Computed values

| Compound | Symmetry | System | Method | Remark | Result | experiment |
|---|---|---|---|---|---|---|
| BiSbSn2O7 | Imma | - | SevenNet-0 (machine-learned potential) | - | bulk modulus 155 GPa | - |
| WS2 | P63/mmc | sheet, 2 layers | PBE+SOC | - | electron affinity 3.98 eV | WS2 (R3m): electron affinity 3.62 eV (film, 1 layer, inverse photoemission with UPS) |
| KCd13 | Fm-3c, No. 226 | Al replacing Cd (12-fold site), 1/26 substitution | DFT (PBEsol) | - | lattice constant a 13.60 Å; mean distance from the doped site to its 12 nearest neighbours 2.911 Å; change in volume per atom -1.008 % | - |
| Li3PS4 | I-42m, No. 121 | (100)-oriented surface, slab thickness = 8.3 Å | PW91 | - | theoretical band gap 2.09 eV | - |
| PtSeTe | P3m1, No. 156 | neutral Pt-on-Se antisite defect, supercell size: 27 atoms, reference: pure elements | DFT (PBEsol) | - | formation energy 0.59 eV | - |
| SrHg | Pm-3m, No. 221 | (110)-oriented surface, slab thickness = 8.5 Å | PET-OMAD-S (machine-learned potential) | - | surface energy 0.45 J/m2 | - |
| β-GaSe | P6_3/mmc, No. 194 | nanosheet, 1 ML | DFT (LDA) | - | formation energy -0.52 eV/atom | - |
| ordered In0.5Ga0.5S | R3m, No. 160 | nanosheet, N = 4 layers | DFT (LDA) | doubtful | electron affinity 5.46 eV | - |